Computed values

1. ZrTi3S2O6 in C2/m: PBEsol (remark: doubtful: the gap is so narrow that the bands may be crossed or inverted) calculated electronic band gap 0.06 eV
2. AlIn5Te3Se3, sheet: HSE06 calculated electronic band gap 2.18 eV
3. CoGeNiSi3, film with its surfaces parallel to the (11-20) planes, about 8 Å thick, with Pt for the outermost Co: LDA calculated electronic band gap 0.00 eV
4. monoclinic aluminum orthoniobate in C2/m, #12: PBEsol calculated electronic band gap 3.57 eV
5. zirconium(IV) telluride, free-standing 2D crystal: HSE06 calculated electronic band gap 0.00 eV
6. open-framework elemental silicon (Si24): HSE06@PBE calculated electronic band gap 1.06 eV; vs experimental value: band gap 1.3 eV (Si24, orthorhombic, direct, approximate value)
7. cubic perovskite cesium cadmium trichloride: TPSS calculated electronic band gap 2.13 eV; vs experimental value: CsCdCl3 (P63/mmc): optical gap 4.75 eV (optical absorption)
8. Zr5CN4 in C2/m: r2SCAN calculated electronic band gap 0.00 eV